First-principles data

We ran PBEsol+D3(BJ) on beta-Sn and found that its volume is 25.6 Å³ per atom. Measurements on it find a volume of 27.06 Å³/atom (298 K, diffraction).
When Ba2CuAgSb2 (P-6m2) (1 + 1 superlattice) is calculated with SOGGA, the volume is 28.9 Å³ per atom.